1. ordered CsTa0.5Nb0.5Te3 (space group Fm-3m, No. 225): r2SCAN calculated E_g 0.00 eV
2. K2LiB13H16 (space group P1, No. 1), non-spin-polarized: r2SCAN E_form -0.38 eV per atom
3. dolomite-type BaTiB2O6: r2SCAN volume 12.0 Å3/atom; vs measured: volume = 11.92 Å³/atom (diffraction)
4. lanthanum lead selenide La5Pb3Se (space group P6_3/mcm, No. 193): r2SCAN mass per unit volume 7.83 g/cm^3, energy relative to the most stable decomposition products -13 meV atom⁻¹, cohesive energy E_c 4.58 eV per atom, N(E_F) 0.47 per eV per atom